Computed values

Calculations on Sr2CoIrO6 (P-1) with r2SCAN+U yield a volume of 12.3 Å³ per atom.
Calculations on Cs$_2$NaLuCl$_6$ (P-3m1, trigonal) with r2SCAN+rVV10 yield a volume of 30.1 Å³ per atom.
Calculations on TiOF (titanium(III) oxyfluoride) (Pna2$_1$, orthorhombic) with r2SCAN+U yield a volume of 11.4 Å³ per atom.
With PBEsol, we obtain for NaBiV2O6 (I4mm) a volume of 12.5 Å³ per atom.
Calculations on LiMn$_2$Te$_2$I (Cmc2$_1$, orthorhombic) with r2SCAN yield a volume of 32.4 Å³ per atom.
With PBE, we obtain for RbRhS$_2$ (R-3m, rhombohedral) a volume of 21.4 Å³ per atom.
Calculations on ZrCoInGa$_4$ (P4/mmm, tetragonal) with r2SCAN yield a volume of 16.9 Å³ per atom.
With r2SCAN, we obtain for V$_6$Ge$_2$C (P-62m, hexagonal) a volume of 12.4 Å³ per atom.
With r2SCAN, we obtain for D019 lanthanum trialuminide a volume of 22.4 Å³ per atom.
With r2SCAN, we obtain for MgRh$_6$Sb$_4$ (P-6m2, hexagonal) a volume of 18.4 Å³ per atom.
With PBE, we obtain for U2CN (I41/amd) a volume of 14.8 Å³ per atom.
Calculations on TmPtSi (Pnma, orthorhombic) with PBE yield a volume of 18.2 Å³ per atom.
With r2SCAN, we obtain for ScMn$_3$FePt$_5$ (I4$_1$md, tetragonal) a volume of 15.1 Å³ per atom.
Calculations on tetragonal LaVO4 (I41/amd) with r2SCAN yield a volume of 15.2 Å³ per atom. As measured, LaVO4 (P21/c) has a volume of 13.91 Å³/atom (diffraction).
With r2SCAN, we obtain for Li$_2$ZnSiS$_4$ (I-42m, tetragonal) a volume of 19.1 Å³ per atom.
Calculations on CsBa$_2$NpO$_6$ (Pc, monoclinic) (nonmagnetic calculation) with r2SCAN yield a volume of 19.0 Å³ per atom.
Calculations on Th(PO2Cl2)(PO4) (P21/c) with r2SCAN+rVV10 yield a volume of 16.5 Å³ per atom.
Calculations on Li$_2$TiO$_3$ (lithium metatitanate) (Cmcm, orthorhombic) with PBE yield a volume of 10.6 Å³ per atom. Experimentally, Li2TiO3 (C2/c) has a volume of 8.86 Å³/atom (diffraction).
Calculations on LuThFe$_4$P$_4$ (P4/mmm, tetragonal) with r2SCAN yield a volume of 14.2 Å³ per atom.
Calculations on RbAuSe$_2$ (P2/m, monoclinic) with r2SCAN+rVV10 yield a volume of 30.4 Å³ per atom.
Calculations on Sc$_4$CoC$_2$O (P6$_3$/mmc, hexagonal) (nonmagnetic calculation) with r2SCAN yield a volume of 13.3 Å³ per atom.
Calculations on Al2Si2O7 (P-31m) with r2SCAN yield a volume of 11.2 Å³ per atom.
Calculations on TmIrPtB (P3$_2$12, trigonal) with PBE yield a volume of 15.8 Å³ per atom.
With HSEsol, we obtain for BaAu$_2$SiS$_4$ (C222$_1$, orthorhombic) a volume of 23.5 Å³ per atom.
With PBE, we obtain for Si$_3$As$_4$O$_{12}$ (R3, rhombohedral) a volume of 26.0 Å³ per atom.
With r2SCAN, we obtain for Ba2Mn2BiAs3 (Imm2) a volume of 27.4 Å³ per atom.
Calculations on LiHf$_2$N$_3$ (Cmcm, orthorhombic) with r2SCAN yield a volume of 13.4 Å³ per atom.
With r2SCAN+rVV10, we obtain for Tl$_4$SnS$_4$ (P-42$_1$c, tetragonal) a volume of 30.1 Å³ per atom. Measurements on Tl4SnS4 (P21/c) find a volume of 28.52 Å³/atom (293 K, diffraction).
With HSE06, we obtain for Lu$_3$InO$_6$ (R3, rhombohedral) a volume of 13.5 Å³ per atom.
With HSE06, we obtain for LuAc$_2$ScO$_6$ (P2$_1$/c, monoclinic) a volume of 14.6 Å³ per atom.
With r2SCAN, we obtain for KB$_2$F$_7$ (P2$_1$/c, monoclinic) a volume of 13.4 Å³ per atom.
With r2SCAN+U, we obtain for Ni2F5 (Cmmm) a volume of 12.8 Å³ per atom.